First-principles data

Q: What does HSE06 hybrid DFT give for Au5Sn (space group R32) (at 5 GPa)?
A: The volume is 17.8 A^3/atom.
Measurements on Au5Sn (R32) at ambient pressure find a volume of 17.88 Å³/atom (diffraction).

Q: What does r2SCAN meta-GGA give for In2 N5 Sc2 Y1 (space group #8) (+4.5% biaxial strain in the (001) plane, other dimensions held)?
A: The total energy per atom referenced to zero strain is 63.21 meV/atom and the mean in-plane normal stress in the tension-positive convention is 15.91 GPa.

Task: estimate the r2SCAN meta-GGA result for Ac1 Lu1 Te3 (space group #63).
Answer: orientationally averaged effective hole mass (harmonic average) 0.359 m_0

Task: estimate the PET-MAD-S 1.6 (machine-learned potential) result for In2 P1 Sb1 (space group #160).
Answer: volume 30.1 A^3/atom

Q: What does HSE06 hybrid DFT give for Ag1 Mg4 Rh1 (space group #123)?
A: The bulk modulus B is 63 GPa.

Q: What does HSE06 hybrid DFT give for C1 V3 (space group #63)?
A: The formation energy is -0.51 eV per atom.

Task: estimate the HSE06 hybrid DFT result for Cs1 H2 Rb1 S2 (space group #6) (+1.5% biaxial strain in the (100) plane).
Answer: volume 30.2 A^3/atom

Task: estimate the PET-MAD-S 1.6 (machine-learned potential) result for Au1 Hf2 Nb1 (space group #123).
Answer: lowest optical-branch frequency at the BZ center (negative for an imaginary mode) 93.66 1/cm

Q: What does DFT (PBEsol) give for Na2 Nb5 O16 Ta1 (space group #1) (remark: doubtful: the cell isn't fully relaxed)?
A: The εs is 26.1.

Q: What does r2SCAN meta-GGA give for Ca3 S1 Se2 (space group #71)?
A: The volume is 25.1 A^3/atom.

Q: What does DFT (PBEsol) give for Sb1 Sc3 Te2 (space group #71)?
A: The mean density of states in a window of roughly ±0.2 eV centred on EF is 0.598 states/eV per atom, the Voigt–Reuss–Hill shear modulus is 35.86 GPa, the Young's modulus (Voigt–Reuss–Hill average) is 91.90 GPa, the polycrystalline Poisson's ratio ν (Hill average) is 0.281, the isotropic aggregate VP is 4.512 km/s and the transverse acoustic velocity vT in polycrystalline form is 2.489 km/s.

Q: What does r2SCAN meta-GGA give for C1 N2 Ta5 Zr1 (space group #156)?
A: The ρab (phonon-limited, 300 K) is 25.27 μΩ cm, the phonon-limited resistivity along the c axis at 300 K is 15.49 μΩ cm, the electron-phonon coupling parameter is 0.409 and the mean free path le of conduction electrons at 300 K is 7.696 nm.

Q: What does HSE06 hybrid DFT give for Cd2 Ga1 Na1 Se4 (space group #31)?
A: The calculated E_gap is 2.12 eV.

Task: estimate the DFT (PBEsol) result for Zr2NiAg (space group Fm-3m).
Answer: calculated E_gap 0.00 eV

Task: estimate the HSE06 hybrid DFT result for GaInS2 (space group R3m).
Answer: calculated E_gap 1.17 eV

Q: What does DFT (PBEsol) give for MgTiN2 (space group Pmmn)?
A: The formation energy is -1.17 eV per atom.

Task: estimate the r2SCAN meta-GGA result for Sr2AuSb (space group Fm-3m).
Answer: density ρ 6.685 g/cc, average nearest-neighbor distance 3.416 Å, lattice parameter a 7.888 Å and ⟨dNN⟩ (Sb site, 6-fold coordination) 3.416 Å

Q: What does DFT-LDA give for half-Heusler LiAlSn (space group F-43m)?
A: The bulk modulus B is 51 GPa.

Q: What does HSE06 hybrid DFT give for Be1 Mg3 Se2 Te2 (space group #160)?
A: The lowest optical-branch frequency at the BZ center (negative for an imaginary mode) is 37.64 1/cm.

Task: estimate the N12 result for NiFe2ZnN (space group P4/mmm).
Answer: volume 10.3 A^3/atom

Task: estimate the EAM (force field) result for L12 Ni3Fe (space group #221) (+2.4% biaxial strain in the (001) plane).
Answer: lowest optical-branch frequency at the BZ center (negative for an imaginary mode) 174.5 1/cm

Q: What does r²SCAN-L give for Hf1 S3 Se5 Sn3 (space group #156)?
A: The orientationally averaged effective hole mass (harmonic average) is 0.651 m_0.

Task: estimate the LDA (VWN) result for Al1 Cu1 Te2 (space group #166).
Answer: mean density of states in a window of roughly ±0.2 eV centred on EF 0.477 states/eV per atom and mean Fermi speed 5.926 10⁵ m/s

Task: estimate the DFT-LDA result for Hg1 Mg1 S2 (space group #31) (remark: without LO-TO splitting).
Answer: highest phonon wavenumber at q = 0 (without LO–TO splitting) 352 1/cm